First-principles data

When BaYCuS3 in Cmcm is calculated with DFT (PBE), the cell volume per atom is 23.3 Å³/atom.
We ran r²SCAN+rVV10 on Na3YBr6 in P21/c and found that its cell volume per atom is 28.7 Å³/atom.
We ran optB86b-vdW on SbBr5 in P63/mmc and found that its cell volume per atom is 36.3 Å³/atom.
When GaAlSb2 in P-4m2 is calculated with r2SCAN meta-GGA, the cell volume per atom is 29.2 Å³/atom.
We ran HSE06 hybrid DFT on Rb2PtI4 in P4/mmm and found that its cell volume per atom is 47.6 Å³/atom.
When Al3BO6 in P21 is calculated with r2SCAN meta-GGA, the cell volume per atom is 8.2 Å³/atom.
We ran r2SCAN meta-GGA on KRa2CuO4 in I4/mmm and found that its cell volume per atom is 18.0 Å³/atom.
In experiments on LiReO4 (P-1), the volume is 14.47 Å³/atom (diffraction). When LiReO4 in F-43m is calculated with DFT (PBE), the cell volume per atom is 25.8 Å³/atom.